HSE06+D3(BJ) gives monoclinic C14H10N2 (P2_1/c, no. 14) (at a pressure of 1 GPa) a volume of 8.5 Å³/atom. Experimentally, C14H10N2 (P21/c) at ambient pressure has a volume of 9.51 Å³/atom (296 K, diffraction).

DFT (LDA) predicts that tetragonal FeAgO4 (I-4, no. 82) (biaxial ε∥ = -0.8%, (100) plane) has a magnetic moment of 0.15 μB/atom.

rVV10 predicts that HfSnS4 (P-3m1) (on the lattice of HfTiS4) (remark: doubtful) has a hole mass (harmonic mean over directions) of 1.239 m_e.

DFT-HSE06 gives trigonal CoNi4Al5 (P3m1, no. 156) (biaxial ε∥ = -2.4%, (0001) plane) a density of states within about 0.2 eV of the Fermi level of 0.310 states/eV per atom, a spin polarisation near the Fermi level of -18.63 % and a largest spin moment on one atom of 1.802 μB.